According to r²SCAN+rVV10, 2H-LiNbS$_2$ (space group P6$_3$/mmc, #194) has a volume of 15.7 Å³ per atom. In experiments on it, the volume is 15.49 Å³/atom (diffraction).
At the rev-vdW-DF2 level, hexagonal WSi$_4$As$_2$P$_4$ (space group P$\bar{6}$m2, #187) shows a density of 4.25 g/cm³ and an energy above competing phases of 33 meV/atom.
At the r²SCAN+rVV10 level, PdO2 (space group Pnnm) shows a density of 7.41 g/cm³, an energy above competing phases of -34 meV/atom and a cohesive energy of 3.89 eV/atom. Experiment gives PdO2 (rutile, P42/mnm) a density of 7.44 g/cm³ (powder, pycnometric).
At the AMSET without the carriers' screening of phonons (r²SCAN's bands fitted to HSE06's, with spin-orbit coupling) level, rhombohedral SiAsTe$_3$ (space group R$\bar{3}$, #148) (temperature: 600, bands: hse06, carriers: holes, doping: 19) shows a mobility of holes at 600 K by AMSET of 14 cm²/(V s), a mobility of holes at 600 K by AMSET along the second-best axis of 14 cm²/(V s), a share of polar phonons in the pure crystal's scattering of holes at 600 K of 95 %, a rate at which polar phonons scatter holes in the pure crystal at 600 K of 147.9 per ps, a mobility with 10¹⁹ holes per cm³ at 600 K by AMSET of 13 cm²/(V s) and a conductivity with 10¹⁹ holes per cm³ at 600 K by AMSET of 22 S/cm.
According to DFT-HSE06, Na2InAlSn4 (space group Cc) has a calculated band gap of 0.74 eV.
At the DFT-r2SCAN level, monoclinic MnFeAs$_2$ (space group C2/m, #12) shows a net magnetic moment of 1.47 μB per atom.
At the DFT-r2SCAN level, tetragonal ZnGe$_5$P$_2$ (space group P$\bar{4}$m2, #115) shows a density of 4.76 g/cm³, a cohesive energy of 3.56 eV/atom and a states at Fermi level of 0.005 per eV per atom.
At the DFT-r2SCAN level, hexagonal Ti$_2$Ta$_3$Ge$_3$ (space group P6$_3$/mcm, #193) shows a density of 11.07 g/cm³, an energy above competing phases of 31 meV/atom, a cohesive energy of 6.10 eV/atom and a states at Fermi level of 0.87 per eV per atom.
According to phonons at Γ and the response to a field (r²SCAN), CsGaP2 (space group P21/c) has a static permittivity, as AMSET was given it of 9.4 and a polar phonon's effective energy of 18 meV.
At the DFT (LDA) level, the (210) surface of TaCr2 (space group Fd-3m) (no spin) shows a surface energy of 3.77 J/m².
At the DFT-r2SCAN level, cubic Ac$_2$Nb$_2$O$_7$ (space group Fd$\bar{3}$m, #227) shows a volume of 14.6 Å³ per atom.
At the DFT-r2SCAN level, tetragonal LiBe$_2$AlS$_4$ (space group I$\bar{4}$, #82) shows a net magnetic moment of 0.00 μB per atom.
At the DFT-r2SCAN level, tetragonal Hf$_5$BN$_4$ (space group I4/m, #87) shows a shear modulus of 181 GPa and a Young's modulus of 439 GPa.
At the r²SCAN+rVV10 level, tetragonal Ag$_2$MgSnTe$_4$(103) (space group I$\bar{4}$, #82) shows a surface energy of 0.46 J/m².
According to DFT-r2SCAN, hexagonal PaCoGe(11$\bar{2}$4) (space group P6$_3$mc, #186) (non-spin-polarized) has a surface energy of 1.63 J/m².
According to r²SCAN+U, La3YCr4O16 (space group P1) has a net magnetic moment of 0.17 μB per atom.
According to DFT-r2SCAN, rhombohedral Ba$_3$SiO (space group R$\bar{3}$, #148) has a calculated band gap of 0.00 eV. Experiment gives Ba3SiO (orthorhombic inverse perovskite, Pnma) a band gap of 0.62 eV (ceramic, 300 K, diffuse reflectance).
At the HSEsol level, CsScSnS4 (space group P-1) shows a calculated least direct gap of 2.46 eV and a density of 3.58 g/cm³.
At the time-dependent r²SCAN level, monoclinic ScGaS$_3$ (space group Cc, #9) shows a main peak of electron energy loss by TDDFT of 18.5 eV.
According to DFT-r2SCAN, the (105) surface of PdPt4S5 (space group P42/mmc) has a surface energy of 0.88 J/m².
At the DFT-r2SCAN level, tetragonal Hf$_2$TaPt$_6$ (space group P4/mmm, #123) shows a volume of 16.3 Å³ per atom.
According to DFT-r2SCAN, hexagonal ErCoGe (space group P$\bar{6}$2m, #189) has a density of 9.39 g/cm³, an energy above competing phases of 30 meV/atom and a states at Fermi level of 0.24 per eV per atom.
According to AMSET without the carriers' screening of phonons (r²SCAN's bands fitted to HSE06's, with spin-orbit coupling), AgCu3O2 (space group R-3m) (temperature: 900, bands: hse06, carriers: holes, doping: 19) has a Seebeck coefficient with 10¹⁹ holes per cm³ at 900 K by AMSET of 573 μV/K, a peak power factor with holes at 900 K by AMSET of 16.3 μW/(cm K²), a peak power factor with holes at 900 K by AMSET along the best axis of 20.0 μW/(cm K²), a ratio of the best axis's peak power factor with holes at 900 K by AMSET to the worst axis's at that doping of 2.2 and a peak figure of merit with holes at 900 K for an assumed lattice of 0.84.
According to DFT-r2SCAN, monoclinic Ba$_6$Ga$_2$N$_6$HI (space group Pm, #6) has a volume of 24.7 Å³ per atom.
At the DFT-r2SCAN level, orthorhombic KBa$_3$AgHgSb$_2$ (space group Pmm2, #25) shows a net magnetic moment of 0.00 μB per atom.
According to DFT-r2SCAN, tetragonal Ti$_2$Mo$_2$In (space group I4/mmm, #139) has a volume of 17.0 Å³ per atom.
At the r²SCAN+U level, cubic Cd$_3$Ge$_3$Mo$_2$O$_{12}$ (space group Ia$\bar{3}$d, #230) shows a formation energy of -1.81 eV per atom.
According to DFT-PBEsol, tetragonal In$_6$Sn$_5$ (space group I4/mmm, #139) has a bulk modulus of 51 GPa.
At the r²SCAN+U level, tetragonal Cd$_2$NiO$_4$ (space group P4$_1$22, #91) shows a formation energy of -1.06 eV per atom.
According to r²SCAN+rVV10, monoclinic NaAgIn$_2$Se$_4$(111) (space group P2/m, #10) has a surface energy of 0.42 J/m².
According to DFT-HSE06, tetragonal BaAg$_2$SiS$_4$ (space group I$\bar{4}$2m, #121) has a calculated band gap of 2.02 eV. When it is measured, the band gap is 2.32 eV (powder, diffuse reflectance).
At the r²SCAN+rVV10 level, triclinic SbAsO$_4$ (space group P$\bar{1}$, #2) shows a volume of 14.4 Å³ per atom. As measured, SbAsO4 (P21/m) has a volume of 14.65 Å³/atom (diffraction).